Calculated properties

In experiments on InP (F-43m), the formation enthalpy is -75 kJ/mol (298 K, thermochemical tables). MACE-MPA-0 (machine-learned potential) gives InP (space group #140) a formation energy of 0.26 eV per atom.
PET-OMat-S+D3(BJ) (machine-learned potential) gives ordered In₀.₅Ga₀.₅S (space group #187) (biaxial ε∥ = +0.75%, (0001) plane) a volume of 24.1 Å³ per atom.
EAM (force field) predicts that FePt₃Ni₂ (space group #47) (biaxial ε∥ = +1%, (001) plane) has a volume of 12.8 Å³ per atom.
PBE gives TaNb₂B₂ (space group #127) (biaxial ε∥ = +1.5%, (001) plane) a volume of 13.0 Å³ per atom.
When unstrained CdSe (hexagonal, P63mc) is measured, the static permittivity is 10.2. PBEsol predicts that CdSe (space group P63mc) (on the lattice of CdS) (remark: doubtful) has a static dielectric constant of 9.6.
PBEsol gives ZrGe3Si2N8 (space group C2) (-3% biaxial strain in the (001) plane) a mean electron effective mass of 0.39 electron masses.
rev-vdW-DF2 predicts that NbMoS₃Se (space group #156) (at 1.5 GPa) has a density of states within about 0.2 eV of the Fermi level of 0.470 states/eV per atom.
GFN1-xTB (tight binding) predicts that ordered Ge₀.₁₂₅Si₀.₈₇₅C (space group #156) has a hole mass (harmonic mean over directions) of 1.042 m_e.
PBE gives ZrTiS4 (space group P21) a mean distance from the S site to its first shell of neighbours of 2.567 Å.
LDA predicts that Mo₃Ir (space group #25) (remark: doubtful: it includes the strain energy of another functional's geometry) has a formation energy of 0.08 eV per atom.
SevenNet-0 (machine-learned potential) gives Na₂GaBC₂ (space group #187) an elastic constant C44 of 30.55 GPa.
PET-OMat-S (machine-learned potential) predicts that Si2CGe (space group I-42d) (-1.5% biaxial strain in the (100) plane) (remark: without LO-TO splitting) has a highest zone-center phonon frequency of 707 cm⁻¹.